Simulation summary

Formula	Symmetry	Functional	V/N [Å³ per atom]	experiment
tetragonal TiZnCu₂S₄	I4̄2m	HSE06	19.2	-
Nb<sub>3</sub>Re<sub>2</sub>Sb<sub>2</sub>	I4/mmm	r2SCAN	20.5	-
VFe<sub>2</sub>Co<sub>3</sub>Pd<sub>6</sub>	P4/mmm	r2SCAN	13.3	-
Mo<sub>3</sub>Te<sub>4</sub>	R-3	r²SCAN+rVV10	25.6	volume 24.94 Å³/atom (293 K, diffraction)
TiO(SO<sub>4</sub>)	Pnma	HSE06	12.4	volume 12.95 Å³/atom (298 K, diffraction)
NaTh<sub>2</sub>S<sub>3</sub>	R-3m	r2SCAN	24.0	-
Co<sub>2</sub>Au<sub>4</sub>Al<sub>2</sub>Si	I4/mmm	r2SCAN	14.2	-
HfCuGa	F-43m	r2SCAN	17.2	-
PbLa2O4	R-3m	r2SCAN	16.9	-
Ta4Ge2C3	P-3m1	r2SCAN	13.2	-
Na3VSe4	P212121	r²SCAN+rVV10	24.7	-
CaAuAlF<sub>10</sub>	P3	r²SCAN+rVV10	16.8	-
CaTe	P6<sub>3</sub>/mmc	rev-vdW-DF2	32.1	CaTe (Fm-3m): volume 31.93 Å³/atom (diffraction)
LaPtO	Cmcm	r2SCAN	19.9	-
CeCoO4	I41/a	r²SCAN+U	12.2	-
LaRuH<sub>5</sub>	Immm	r2SCAN	10.3	-
Ti<sub>3</sub>TaO<sub>2</sub>	Cmcm	r2SCAN	12.4	-
Ca<sub>3</sub>La<sub>2</sub>Co<sub>6</sub>	R-3m	PBEsol	22.4	-
ordered In<sub>0.5</sub>Ga<sub>0.5</sub>F<sub>2</sub>	Pnma	r2SCAN	16.6	-
Nb<sub>2</sub>Fe<sub>3</sub>Al<sub>3</sub>	R-3m	r2SCAN	14.3	-
MgBeGa	Pnma	r2SCAN	14.9	-
inverse Heusler Co<sub>2</sub>NiGa	-	r2SCAN	11.5	-
ScNbC2	R-3m	r²SCAN+rVV10	11.7	-
Ta<sub>3</sub>AuSnC<sub>2</sub>	P2/m	PBEsol	14.6	-
Mn<sub>2</sub>FeRh<sub>4</sub>Pb	Pmmn	r2SCAN	14.9	-
1:2 ordered perovskite Ba<sub>3</sub>NiNb<sub>2</sub>O<sub>9</sub>	-	r2SCAN	13.6	-
PbCu<sub>16</sub>Be<sub>7</sub>Ge<sub>7</sub>SiTe<sub>32</sub>	P1	HSEsol	25.3	-
Mg<sub>15</sub>Ti<sub>16</sub>RuO<sub>48</sub>	R3	r2SCAN	10.2	-
AlAsO<sub>4</sub>	R-3	r²SCAN+rVV10	11.1	AlAsO4 (P3121): volume 13.66 Å³/atom (diffraction)
SrWO4	P4/nbm	r2SCAN	14.6	-
K<sub>2</sub>Sb<sub>4</sub>O<sub>11</sub>	Pmma	r2SCAN	16.0	-
Cs3Rb2AgP2	P63/mmc	r²SCAN+rVV10	38.3	-